Task: estimate the DFT-r2SCAN result for marcasite FeS$_2$ (+1.6% [001] uniaxial strain).
Answer: wavenumber of the lowest-lying optical phonon at the Brillouin zone centre (negative if imaginary) 209.3 cm-1

Q: What does DFT-PBEsol give for BaPb$_3$Al$_2$Ta$_2$O$_{12}$ (I4mm, tetragonal)?
A: The wavenumber of the lowest-lying optical phonon at the Brillouin zone centre (negative if imaginary) is 41.86 cm-1.

Task: estimate the AM05 result for SrSiSb (R3, rhombohedral).
Answer: density of states within about 0.4 eV of the Fermi energy 0.444 states/eV per atom

Task: estimate the DFT-PBE result for TaNb$_2$VO$_{10}$ (Pm, monoclinic) (+2.4% [010] uniaxial strain, lateral dimensions fixed).
Answer: average distance from each atom to its closest neighbor 1.843 angstrom, shortest Ta–X distance (X in the first shell) 1.849 angstrom and first-shell Ta bond distance (max.) 2.240 angstrom

Q: What does GW (G0W0@PBE) give for cubic perovskite RbZnF$_3$ (+2.25% [110]/[001] shear strain)?
A: The computed E$_g$ is 7.1 eV.

Q: What does DFT-PBE give for alpha-MgLiN (F-43m, cubic)?
A: The computed E$_g$^dir is 2.290 eV.
Experiment gives MgLiN (alloy, Fm-3m) a band gap of 3.2 eV (photoacoustic spectroscopy).

Q: What does PBE+D3(BJ) give for pyrite-type ZnSe2 (Pa-3)?
A: The length of lattice vector a is 6.263 angstrom, the mass per unit volume is 6.037 g/cm³, the average distance from each atom to its closest neighbor is 2.465 angstrom and the shortest Zn nearest-neighbor distance is 2.630 angstrom.
In the lab, it shows a = 6.293 Å.

Q: What does rev-vdW-DF2 give for ZnCdPbO$_3$ (P4mm, tetragonal)?
A: The formation energy is -1.0 eV/atom.

Task: estimate the SevenNet-l3i5 (machine-learned potential) result for In$_2$GeSiO$_7$ (Cm, monoclinic) (+1% [010] uniaxial strain).
Answer: average volume per atom 13 Å^3/atom

Task: estimate the PET-OMat-S (machine-learned potential) result for AlN.
Answer: average volume per atom 11 Å^3/atom
Experiment gives AlN (P63mc) a volume of 10.43 Å³/atom (diffraction).

Q: What does DFT-PBEsol give for YScSi2O7 (C2)?
A: The computed E$_g$^dir is 4.774 eV.

Q: What does DFT-PBEsol give for Ba$_3$HfZr$_2$O$_9$ (Cmmm, orthorhombic) (+2.4% [100]/[001] shear strain)?
A: The energy difference ΔE with respect to the unstrained lattice is 2.328 meV per atom and the σ$_{shear}$ is 2.133 GPa.

Task: estimate the HSE06@PBE result for PHF2 (P212121) (at 3 GPa).
Answer: computed E$_g$^dir 3.626 eV

Task: estimate the vdW-DF-cx result for AuPdSn$_2$ (P-3m1, trigonal).
Answer: average volume per atom 22 Å^3/atom

Task: estimate the rigid-ion Morse (force field) result for TiO$_2$ (P3$_2$21, trigonal).
Answer: wavenumber of the lowest-lying optical phonon at the Brillouin zone centre (negative if imaginary) 24.80 cm-1

Q: What does DFT-PBEsol give for PtCo$_5$Si$_3$ (Amm2, orthorhombic)?
A: The formation energy is -0.4 eV/atom.

Task: estimate the RPBE result for Nb$_2$TaCN$_2$ (P3m1, trigonal).
Answer: computed E$_g$ 0.0 eV

Q: What does HSE06@PBE give for Al6P5As (P3m1)?
A: The computed E$_g$ is 2.3 eV.

Task: estimate the DFT-PBEsol result for C36 NbCo2 (P63/mmc).
Answer: density of states within about 0.4 eV of the Fermi energy 1.498 states/eV per atom

Q: What does rev-vdW-DF2 give for Sn2FeNbO6 (Pmm2) (-0.8% uniaxial strain along [010])?
A: The average volume per atom is 14 Å^3/atom.

Q: What does DFT-HSE06 give for Sc$_2$Ge$_2$Te$_5$ (P-3m1, trigonal) (biaxial ε$_∥$ = +0.5%, (11-20) plane)?
A: The computed E$_g$ is 1.1 eV.

Task: estimate the rev-vdW-DF2 result for MnGe$_3$SSe$_3$ (Pm, monoclinic).
Answer: average volume per atom 21 Å^3/atom

Task: estimate the DFT-PBEsol result for CuNbO$_3$ (R3c, rhombohedral).
Answer: formation energy -2.0 eV/atom

Task: estimate the HSE06@PBE result for Mg$_3$S$_2$Se (P-3m1, trigonal) (biaxial ε$_∥$ = -2%, (11-20) plane).
Answer: computed E$_g$ 2.9 eV